Crystal; Space group; Functional; Result; observed
PbSnBr4; P2/m; r2SCAN+rVV10; "Sn–Br nearest-neighbor distance 3.00 Å; Pb–Br nearest-neighbor distance 3.04 Å"; -
Ba2CaLa; P4mm; r2SCAN; "stiffness matrix element C11 21.8 GPa; stiffness matrix element C12 4.5 GPa; stiffness matrix element C13 8.6 GPa; stiffness matrix element C33 16.9 GPa; stiffness matrix element C44 9.7 GPa; stiffness matrix element C66 12.1 GPa"; -
orthorhombic Ce2NpN4; No. 55; r2SCAN; "ρ × λ (worst axis) 142 ×10⁻¹⁶ Ω m²; current spin polarisation P 100 %"; -
tetragonal LaSc2ZrO; No. 123; r2SCAN; "interband part of Im ε(ω) at a photon energy of 3 eV 10; interband part of Im ε(ω) at a photon energy of 5 eV 7.8"; -
Na2AgAlAs2; Ibam; r2SCAN; ΔEf -0.55 eV per atom; -
La2NiIr4P3; P-4m2; r2SCAN; "average La Bader charge 1.60 e; average Ni Bader charge 0.11 e; average Ir Bader charge -0.63 e; average P Bader charge -0.26 e"; -
KLiNd2Mo4O16; C2/c; r2SCAN shifted to the HSE06 gap; "real part of the refractive index for E ∥ b at 589 nm 2.07; n (λ = 589 nm, E at 27° to c) 2.08; refractive index n at 30° from [100] (λ = 589 nm) 2.11"; -
tetragonal La4Ag3; No. 139; r2SCAN; "interband part of Im ε(ω) at a photon energy of 3 eV 9.3; interband part of Im ε(ω) at a photon energy of 5 eV 4.2"; -
Rh2PdSn; P4/mmm; r2SCAN; "colour parameter L* 82; a* 1; color parameter b* 5; CIELAB chroma 5"; -
tetragonal BaNiRhGe2; No. 119; r2SCAN; "μ_0M_s 0.017 T; Fermi-level spin polarization 13 %"; -
orthorhombic MgRh5Al6; No. 71; r2SCAN; "bare Drude plasma energy 3.84 eV; lowest principal unscreened plasma frequency 3.52 eV; lowest bulk plasmon energy 19.73 eV; −ε′/ε″ (633 nm) 0.34; percentage of solar radiation absorbed by an opaque slab 43 %; visible light transmittance of a 10 nm film 42 %"; -
orthorhombic BaZrO3 (barium zirconium oxide); No. 74; r2SCAN; average volume per atom 14.9 A^3/atom; BaZrO3 (Pm-3m): volume 14.73 Å³/atom (diffraction)
monoclinic C6H6AgNO3S; No. 14; r2SCAN+rVV10; conduction-band effective mass 2.00 mₑ; -
orthorhombic AgBi2F11; No. 72; r2SCAN; "plasma frequency 0.69 eV; vF,rms 1.40 ×10⁵ m/s; product of resistivity and mean free path 206 ×10⁻¹⁶ Ω m²; lowest Drude plasma frequency 0.65 eV; max. plasma freq. 0.74 eV; resistivity × MFP along the best axis 144 ×10⁻¹⁶ Ω m²"; -
monoclinic CsCdNpI6; No. 5; r2SCAN+U; "Vzz(Cs) -3.29 ×10²¹ V/m²; ηQ(Cs) 0.10; magnitude of e²qQ/h at the Cs site 0.273 MHz; maximum cesium nuclear quadrupole resonance (NQR) frequency 0.058 MHz; Vzz(Cd) -0.70 ×10²¹ V/m²; ηQ(Cd) 0.17"; -
tetragonal MgBeGeO4; No. 82; r2SCAN; "Vzz(Mg) 2.39 ×10²¹ V/m²; ηQ(Mg) 0.00; magnitude of e²qQ/h at the Mg site 11.5 MHz; maximum magnesium nuclear quadrupole resonance (NQR) frequency 3.45 MHz; Vzz(Be) -0.025 ×10²¹ V/m²; ηQ(Be) 0.00"; -
trigonal CdSb2; No. 164; r2SCAN+rVV10; "elastic shear modulus 21.0 GPa; Young's modulus of elasticity 55.2 GPa; ν 0.31; volumetric mass density 7.13 g/cm^3; bulk modulus (K) 49.0 GPa; universal elastic anisotropy (AU) 2.0"; -
triclinic KGeTe3; No. 2; r2SCAN+rVV10; "stiffness matrix element C45 2.8 GPa; stiffness matrix element C46 -1.8 GPa; stiffness matrix element C56 -0.9 GPa"; -
tetragonal Ba2TiSe2S2; No. 139; r2SCAN+rVV10; "Ba 5p electron count per atom (filled states) 6.0; DOS-weighted average of E − E_VBM over occupied Ba 5p states -12.24 eV; Ti 3d electron count per atom (filled states) 2.7; Se 4p electron count per atom (filled states) 5.2; DOS-weighted average of E − E_VBM over occupied Se 4p states -1.45 eV; S 3p electron count per atom (filled states) 4.9"; -
Gd2Sc2Ge2O; I4/mmm; r2SCAN; "interband part of Im ε(ω) at a photon energy of 3 eV 11; interband part of Im ε(ω) at a photon energy of 5 eV 7.7"; -
orthorhombic WMoCr; No. 38; r2SCAN; electronic density of states at the Fermi level N(EF) 0.44 per eV per atom; -
monoclinic Sr2PtGe; No. 11; r2SCAN; interband ε2 averaged over 800–2500 nm 18; -
monoclinic La4Al2O9; No. 14; HSE06; theoretical E_gap 5.71 eV; -
monoclinic KNp4O12; No. 12; r2SCAN+U; "Vzz(K) 0.62 ×10²¹ V/m²; ηQ(K) 0.60; magnitude of e²qQ/h at the K site 0.902 MHz; maximum potassium nuclear quadrupole resonance (NQR) frequency 0.478 MHz"; -
Li2TlSb; Fm-3m; r2SCAN; DOS-weighted average of E − E_VBM over occupied Sb 5p states -2.00 eV; -
Ti3Ni2Pd2As4; Pm; r2SCAN; stiffness matrix element C46 -0.7 GPa; -
monoclinic Sr2PdTeO6; No. 12; r2SCAN; "stiffness matrix element C11 159 GPa; stiffness matrix element C12 64.9 GPa; stiffness matrix element C13 60.5 GPa; stiffness matrix element C22 234 GPa; stiffness matrix element C23 126 GPa; stiffness matrix element C33 262 GPa"; -
tetragonal TaNb2Au2; No. 139; r2SCAN; ΔEf -0.18 eV per atom; -
tetragonal Li2PbGeS4; No. 121; r2SCAN with spin–orbit coupling; Eg (r2SCAN+SOC) 1.74 eV; band gap 2.41 eV (tetragonal)
Li3Si9B36C; R3m; r2SCAN; ΔEf -0.12 eV per atom; -
hexagonal Mg6ZnAl; No. 187; r2SCAN; "colour parameter L* 94; a* 0.00; color parameter b* -1; CIELAB chroma 1"; -
orthorhombic Sc2MgPd5; No. 55; r2SCAN; "average Sc Bader charge 1.63 e; average Mg Bader charge 1.57 e; average Pd Bader charge -0.97 e"; -